Simulation summary

At the r2SCAN+rVV10 level, FeOCl [P2/c] shows a highest spin moment of any atom of 3.699 Bohr magnetons. At the GGA-PBE level, a B atom occupying a C lattice site in orthorhombic LiC [Immm] (doped at 1 in 16, biaxially strained by -1.5% in the (100) plane) (remark: doubtful) shows a highest spin moment of any atom of 0.137 Bohr magnetons. According to PBEsol+U, tetragonal CdCuF4 [I4/mcm] has a highest spin moment of any atom of 0.762 Bohr magnetons. At the HSE06 level, an atomically thin sheet of monoclinic chromium(III) chloride (2 monolayers) shows a highest spin moment of any atom of 3.004 Bohr magnetons. According to GGA-PBE, Mn2ZrSnO6 [R3] (remark: not the ground state) has a highest spin moment of any atom of 4.445 Bohr magnetons and a mixing enthalpy with respect to R3c MnZrO3 and R3c MnSnO3 of 1.805 meV per atom. At the PBE+U level, orthorhombic MnCoF4 [Cmm2] shows a highest spin moment of any atom of 4.703 Bohr magnetons. At the PBE+D3(BJ) level, an atomically thin sheet of rhombohedral NiClBr [R3m] (1L) shows a highest spin moment of any atom of 1.443 Bohr magnetons. According to PW91, Ti3VO8 [P1] has a highest spin moment of any atom of 0.859 Bohr magnetons. According to WC, monoclinic lithium chromium oxide (LiCrO2) [C2/m] has a highest spin moment of any atom of 2.671 Bohr magnetons. Experimentally, LiCrO2 (R-3m) has an ordered moment of 2.68 μB (for Cr, neutron diffraction). According to GGA-PBEsol, orthorhombic yttrium chromite (remark: not the ground state) has a highest spin moment of any atom of 2.319 Bohr magnetons. When it is measured, the ordered moment is 2.96 μB (for Cr, 4.2 K). According to GGA-PBEsol, a neutral vacant Ti site in half-Heusler titanium cobalt antimonide [F-43m] (supercell of 24 atoms) has a highest spin moment of any atom of 0.480 Bohr magnetons. At the GGA-PBE level, tetragonal Fe2Co3Al (110) [P4/mmm] (slab thickness = 6.1 Å) shows a highest spin moment of any atom of 2.830 Bohr magnetons. At the PBE+D3(BJ) level, a sheet of VNbSe4 [P2/m] (2 layers) shows a highest spin moment of any atom of 0.959 Bohr magnetons. According to GGA-PBEsol, CuCrS2 [R3m] has a highest spin moment of any atom of 2.599 Bohr magnetons. Experimentally, it has an ordered moment of 2.37 μB (for Cr, by neutron diffraction). At the TPSS level, an Al atom occupying a Si lattice site in orthorhombic CdZnSiO4 [I2_12_12_1] (on 1 of 4 sublattice sites) shows a highest spin moment of any atom of 0.158 Bohr magnetons. At the PBE+D3(BJ) level, an atomically thin sheet of monoclinic chromium(II) bromide (CrBr2) [C2/m] (1L) (remark: not the ground state) shows a highest spin moment of any atom of 3.481 Bohr magnetons.